tetragonal Ca$_4$PSbO in I4mm
functional: revPBE+D3(BJ)
V/N: 23.1 Å³ per atom

orthorhombic ordered CdSe$_{0.5}$S$_{0.25}$Te$_{0.25}$ in Amm2
functional: Stillinger-Weber (force field)
V/N: 28.4 Å³ per atom

tetragonal ordered Mg$_{0.6}$Zn$_{0.4}$O in I4/mmm
functional: MACE-MPA-0+D3(BJ) (machine-learned potential)
V/N: 9.6 Å³ per atom

YSc2In3AlGaN8 in Cm
functional: PET-OMAD-S (machine-learned potential)
V/N: 11.5 Å³ per atom

2H-copper gallium oxide
functional: PBE
V/N: 11.4 Å³ per atom
expt.: CuGaO2 (R-3m): volume 11.32 Å³/atom (diffraction)

rhombohedral cadmium(II) chloride (CdCl$_2$) in R$\bar{3}$m
functional: PET-OMat-S+D3(BJ) (machine-learned potential)
V/N: 25.2 Å³ per atom
expt.: volume 24.94 Å³/atom (diffraction)

YLuAl2O6 in R3
functional: MACE-MPA-0 (machine-learned potential)
V/N: 11.4 Å³ per atom

tetragonal ordered Zn$_{0.5}$Hg$_{0.5}$Te in P$\bar{4}$m2
functional: Stillinger-Weber (force field)
V/N: 30.9 Å³ per atom

TaWS4 in Pm
functional: rev-vdW-DF2
V/N: 18.5 Å³ per atom

Al2B4PN5 in C222
functional: PBEsol
V/N: 8.3 Å³ per atom

Bi4O4TeSe in Cmmm
functional: PBEsol
V/N: 19.1 Å³ per atom

tetragonal Ta$_2$Co in I4/mcm
functional: PET-OMat-S (machine-learned potential)
V/N: 15.5 Å³ per atom
expt.: volume 15.49 Å³/atom (diffraction)

orthorhombic La$_2$AgCuSe$_4$ in Pma2
functional: SevenNet-0 (machine-learned potential)
V/N: 25.1 Å³ per atom

zinc-blende GaN in F-43m
functional: PET-MAD-S 1.6 (machine-learned potential)
V/N: 11.4 Å³ per atom
expt.: GaN (P63mc): volume 11.52 Å³/atom (diffraction)

Hf3TiTe8 in P2/m
functional: optB88-vdW
V/N: 29.9 Å³ per atom

Sr2ZnB2O6 in #12
functional: MACE-MPA-0+D3(BJ) (machine-learned potential)
V/N: 11.7 Å³ per atom

trigonal ordered NbMo$_{0.5}$W$_{1.5}$ in P3m1
functional: LDA
V/N: 15.9 Å³ per atom

hexagonal TaCr$_2$ in P6$_3$/mmc
functional: r²SCAN
V/N: 13.7 Å³ per atom
expt.: volume 14.11 Å³/atom (diffraction)

MnCo in P-6m2
functional: PBEsol
V/N: 10.0 Å³ per atom

orthorhombic ordered NiGe$_{0.5}$Si$_{0.5}$ in Pmc2$_1$
functional: PBEsol
V/N: 12.5 Å³ per atom

tetragonal Ba$_2$SO in P4/mmm
functional: PBE+D3(BJ)
V/N: 28.2 Å³ per atom

I-copper tungsten sulfide
functional: PET-OMAD-S+D3(BJ) (machine-learned potential)
V/N: 19.3 Å³ per atom

tetragonal GeSi$_2$ in I$\bar{4}$m2
functional: PET-OMAD-S (machine-learned potential)
V/N: 20.8 Å³ per atom

AgBiPCl in R3m
functional: rev-vdW-DF2
V/N: 23.5 Å³ per atom